DFT results

In the lab, BiNbO4 (phase not stated) shows a band gap of 2.6 eV.
Task: estimate the AM05 result for BiNbO4 [#15].
Answer: calculated E_gap 2.60 eV

Task: estimate the PBEsol result for Zr4CuAl [#123].
Answer: DOS near EF (about ±0.2 eV) 0.752 states/eV per atom

Q: What does LDA give for Ca2ZnSO6 [#148]?
A: The hole effective mass (harmonic mean over directions) is 1.892 mₑ.

Q: What does AM05 give for In2Al4As5Sb [P3m1]?
A: The calculated smallest direct gap is 0.359 eV.

Q: What does HSE06 give for Pb2Ge3Se5 [R-3m]?
A: The calculated smallest direct gap is 0.375 eV.

Task: estimate the PBEsol result for Cs3SnSb3 [Cm].
Answer: heat of formation -0.40 eV atom⁻¹

Q: What does r2SCAN+D3(BJ)+SOC give for C10H4Bi2S2 [P21/c] (-1% biaxial strain in the (001) plane)?
A: The DOS near EF (about ±0.4 eV) is 0.089 states/eV per atom.

Q: What does r2SCAN give for Ni6Cu5Al [#71] (-2% [010] uniaxial strain)?
A: The DOS near EF (about ±0.4 eV) is 1.013 states/eV per atom, the total energy per atom referenced to zero strain is 0.896 meV per atom and the applied uniaxial stress (σ > 0 for tension) is -1.121 GPa.

Q: What does r2SCAN give for ordered In0.75Ga0.25As0.5Sb0.5 [#25] ([010] axis strained by +1%, remaining dimensions unchanged)?
A: The total energy per atom referenced to zero strain is 0.887 meV per atom and the applied uniaxial stress (σ > 0 for tension) is 0.950 GPa.

Q: What does AM05 give for Ti3CrTe6 [#148]?
A: The total magnetic moment per atom is 0.35 Bohr magnetons per atom.

Task: estimate the PET-OMat-S (machine-learned potential) result for Y2CoReCSi2 [Cm].
Answer: lowest optical phonon frequency at Γ (imaginary shown as negative) 124.3 cm^-1

Task: estimate the PBEsol result for Sc3Au2Al2Zn2 [#8].
Answer: V/N 17.5 Å3/atom

In the lab, Ba3SrTa2O9 (P63/m) at ambient pressure shows a volume of 16.35 Å³/atom (diffraction).
Task: estimate the r2SCAN result for 6H hexagonal perovskite Ba3SrTa2O9 (pressurized to 9 GPa).
Answer: V/N 15.3 Å3/atom

Q: What does MACE-MPA-0 (machine-learned potential) give for B20 CoSi [#198] (ε_biax = -1.5% in the (110) plane)?
A: The V/N is 10.5 Å3/atom.

Task: estimate the r2SCAN result for VFe5S8 [#6] (ε_biax = -1.6% in the (001) plane).
Answer: DOS near EF (about ±0.4 eV) 0.637 states/eV per atom, total energy per atom referenced to zero strain 4.474 meV per atom and ⟨σ∥⟩ (tension positive) -2.841 GPa

Task: estimate the r2SCAN result for ZnSnSb2 [I-42d] (+3% uniaxial strain along [100]).
Answer: total energy per atom referenced to zero strain 4.355 meV per atom and applied uniaxial stress (σ > 0 for tension) 1.514 GPa

Q: What does PET-OMAD-S (machine-learned potential) give for LaOs2Cd2C [#123]?
A: The lowest optical phonon frequency at Γ (imaginary shown as negative) is -47.90 cm^-1.

Task: estimate the AM05 result for MoMn2Ga [#225].
Answer: DOS near EF (about ±0.2 eV) 0.846 states/eV per atom, ⟨vF⟩ 2.203 10⁵ m/s, DOS spin polarization near EF -69.35 % and maximum atom-resolved spin moment 0.598 Bohr magnetons

Q: What does PBEsol+SOC give for LaRuGe2 [#11]?
A: The DOS near EF (about ±0.2 eV) is 0.408 states/eV per atom.

Q: What does r2SCAN give for Mg2Ir3Ga [#166] (same cell size and shape as Mg2Co3Ga)?
A: The DOS near EF (about ±0.2 eV) is 0.972 states/eV per atom, the isotropic shear modulus μ (Hill approximation) is 61.38 GPa, the modulus of elasticity (Hill average) is 173.5 GPa, the stiffness matrix element C11 is 541.9 GPa, the stiffness matrix element C12 is 431.8 GPa and the stiffness matrix element C13 is 209.8 GPa.

Q: What does HSE06 give for TiV3Si2C6 [#156] (remark: doubtful: the average over energy may be far from the value at the Fermi level itself, and can even change the other way)?
A: The DOS near EF (about ±0.4 eV) is 0.214 states/eV per atom.

Task: estimate the r2SCAN+D3(BJ) result for C8H26Al2N4 [P-1] (at 6 GPa).
Answer: maximum distance from Al to its first-shell neighbors 1.566 Å and ΔV/V -21.71 %

Task: estimate the PBEsol result for La2Sn2O5Se2 [#139].
Answer: heat of formation -2.12 eV atom⁻¹

Q: What does PBEsol give for Cs2FeSe2 [#72] (remark: without LO-TO splitting)?
A: The highest optical phonon frequency at Γ is 238 cm^-1.

In the lab, MgSe (F-43m) shows a band gap of 4.05 eV (zinc blende, 300 K).
Task: estimate the HSE06 result for zincblende MgSe [#216].
Answer: calculated E_gap 3.64 eV

Task: estimate the r2SCAN result for Bi2GaSbTe6 [#8] (remark: doubtful: it includes the strain energy of another functional's geometry).
Answer: heat of formation -0.21 eV atom⁻¹

Task: estimate the PET-OMat-S (machine-learned potential) result for Fe3Se4 [P63/m].
Answer: isotropic shear modulus μ (Hill approximation) 28.76 GPa, modulus of elasticity (Hill average) 68.53 GPa, stiffness matrix element C11 68.56 GPa, stiffness matrix element C12 17.09 GPa, stiffness matrix element C13 19.53 GPa and stiffness matrix element C33 85.66 GPa

Task: estimate the PBEsol result for MgGa2SnN4 [#25] (-3.6% [010] uniaxial strain).
Answer: total energy per atom referenced to zero strain 11.26 meV per atom and applied uniaxial stress (σ > 0 for tension) -8.016 GPa

Task: estimate the PET-OMAD-S+D3(BJ) (machine-learned potential) result for LiHf2N3 [#164].
Answer: isotropic shear modulus μ (Hill approximation) 105.5 GPa, modulus of elasticity (Hill average) 259.4 GPa, stiffness matrix element C11 448.6 GPa, stiffness matrix element C12 120.2 GPa, stiffness matrix element C13 45.58 GPa and stiffness matrix element C33 225.8 GPa

Q: What does HSE06 give for Hg2Zn5Se7 [I-4m2]?
A: The conduction-band effective mass is 0.10 mₑ.

Task: estimate the r2SCAN result for In3Ga4NAs6 [#8].
Answer: heat of formation -0.34 eV atom⁻¹

Q: What does HSE06 give for Si-V?
A: The DOS near EF (about ±0.2 eV) is 0.316 states/eV per atom and the ⟨vF⟩ is 16.67 10⁵ m/s.